First-principles data

r2SCAN+rVV10 predicts that Na6MnCl8 in Fm-3m (+3% uniaxial strain along [110]) has a net spin moment of 0.33 μB per atom.

GGA-PBE predicts that ScAl2BN4 in Pm has a directional harmonic mean hole mass ⟨1/m_h*⟩⁻¹ of 2.422 m_e.

GGA-PBEsol gives the Co-Pd compound CoPd in R-3m ([0001] axis strained by -1.5%, remaining dimensions unchanged) a net spin moment of 1.08 μB per atom. Measurements on unstrained CoPd (alloy, Fm-3m) find a saturation moment per atom of 1.165 μB (magnetic induction).

r2SCAN+SOC predicts that In3PSb2 in P3m1 (remark: doubtful) has a D(E) averaged from about 0.2 eV below to about 0.2 eV above E_F of 0.029 states/eV per atom.

PBE+D3(BJ) gives WSSe in P3m1 (uniaxial strain ∥ [11-20]: -1.5%) a directional harmonic mean hole mass ⟨1/m_h*⟩⁻¹ of 0.748 m_e.

rigid-ion Morse (force field) gives MgZn3O4 in P3m1 (-3% uniaxial strain along [0001]) a total energy per atom referenced to zero strain of 2.217 meV/atom and a stress along the uniaxial loading direction (positive for tension) of -1.729 GPa.

GGA-PBEsol predicts that Bh-ordered CoPt has a net spin moment of 1.10 μB per atom. Measurements on CoPt (tetragonal, P4/mmm) find a saturation moment per atom of 1.18 μB (low temperature).

DFT-LDA predicts that GaAlNAs in Pmm2 (+5.4% shear, axes [001] and [100]) has a D(E) averaged from about 0.2 eV below to about 0.2 eV above E_F of 0.152 states/eV per atom, an average electron speed at the Fermi level of 4.296 10⁵ m/s, a total energy per atom referenced to zero strain of 10.96 meV/atom and a shear stress τ of 4.137 GPa.

MACE-MPA-0+D3(BJ) (machine-learned potential) gives ordered YIn0.5Ga0.5O3 in P-6m2 a G_VRH of 63.16 GPa, an isotropic Young's modulus in the Voigt–Reuss–Hill (VRH) scheme of 167.6 GPa, a single-crystal elastic constant C11 of 227.0 GPa, a single-crystal elastic constant C12 of 118.9 GPa, a single-crystal elastic constant C13 of 131.1 GPa and a single-crystal elastic constant C33 of 231.7 GPa.

GFN1-xTB (tight binding) predicts that Si3C5 in P-43m has a mean atomic volume of 9.7 Å^3/atom.

DFT-LDA predicts that a 2D sheet of copper oxide (CuO) (lattice parameters set to SnO values) (remark: doubtful: it relaxed to a cell whose proportions differ from the given one's by over 8%) has a workfunction of 6.37 eV.

WC predicts that ordered Ga0.5Al0.5N in P-6m2 has a computed energy band gap of 1.60 eV.

r2SCAN meta-GGA predicts that titanium silicide (TiSi) in Cmmm (+3% (001) biaxial strain) has a mean atomic volume of 14.9 Å^3/atom.

GGA-PBEsol predicts that CsKAgInCl6 in P42/mmc (remark: doubtful) has an energy difference ΔE with respect to the F-43m ordered configuration of 18.42 meV/atom.

PET-OMAD-S (machine-learned potential) gives silver cadmium germanide (Ag5CdGe2) in Pmm2 a bulk modulus of 96 GPa.

revPBE gives trigonal BaSi2 (-1.5% (0001) biaxial strain) a mean atomic volume of 25.8 Å^3/atom. Experimentally, unstrained BaSi2 (P-3m1) has a volume of 25.20 Å³/atom (diffraction).

GGA-PBEsol predicts that PdPt3Se3Te in Pm (lattice parameters set to PdPt3S3Te values) has a lowest zone-centre optic mode frequency (negative when imaginary) of -29.14 1/cm.

rev-vdW-DF2 predicts that Mo3ReS4Te4 in Pm (at 1 GPa) has a mean atomic volume of 20.8 Å^3/atom.

PBEsol+D3 predicts that ordered Zn0.25Cd0.75O in P-43m (uniaxial strain ∥ [001]: +2.25%) has a total energy per atom referenced to zero strain of 0.345 meV/atom and a stress along the uniaxial loading direction (positive for tension) of 0.464 GPa.

GGA-PBE predicts that ordered CdS0.5Se0.25Te0.25 in Pm (remark: doubtful: it includes the strain energy of another functional's geometry) has a formation energy from the elements of -0.56 eV/atom.

DFT-LDA gives NbSeTe in R3m a Fermi-level density of states of 0.928 states/eV per atom and an average electron speed at the Fermi level of 2.771 10⁵ m/s.

PBEsol+D3 gives a 2D sheet of ordered AsBrCl0.5I1.5 a formation energy from the elements of -0.66 eV/atom.

MACE-MPA-0+D3(BJ) (machine-learned potential) gives tin platinum sulfide (SnPtS4) in P2/m (remark: without LO-TO splitting) an ω_max(Γ) of 330 1/cm.

PBE+D3(BJ) gives rutile SnO2 in P42/mnm (+2% (001) biaxial strain) a lowest zone-centre optic mode frequency (negative when imaginary) of 93.41 1/cm.